Calculated properties

We ran GFN1-xTB (tight binding) on hexagonal WMo₂ReS₈ [P6̄m2] (biaxial ε∥ = +2.4%, (0001) plane) (remark: doubtful: it relaxed to a cell whose proportions differ from the given one's by over 8%) and found that its average volume per atom is 18.2 Å³ per atom.

When orthorhombic CrNbS₄ [Cmmm] (under uniaxial strain of +2% in the [001] direction) is calculated with DFT (PBEsol), the average volume per atom is 18.5 Å³ per atom.

When HgCdSSe [Pmm2] is calculated with DFT (PBEsol), the average volume per atom is 26.9 Å³ per atom.

We ran PET-OMat-S (machine-learned potential) on Ba4CaZr5O15 [Cmmm] (-1% uniaxial strain along [001]) and found that its average volume per atom is 14.9 Å³ per atom.

When cubic perovskite BaRuO₃ is calculated with DFT (PBE), the average volume per atom is 13.2 Å³ per atom. Measurements on BaRuO3 (R-3m) find a volume of 13.78 Å³/atom (diffraction).

We ran DFT (PBE) on rhombohedral LuNiFeO₄ [R3m] and found that its average volume per atom is 11.8 Å³ per atom.

When WSTe [R3m] is calculated with PBE+D3(BJ), the average volume per atom is 20.3 Å³ per atom.

When thiospinel NiCo₂S₄ (biaxial ε∥ = -2.4%, (110) plane) is calculated with PET-OMat-S (machine-learned potential), the average volume per atom is 14.2 Å³ per atom.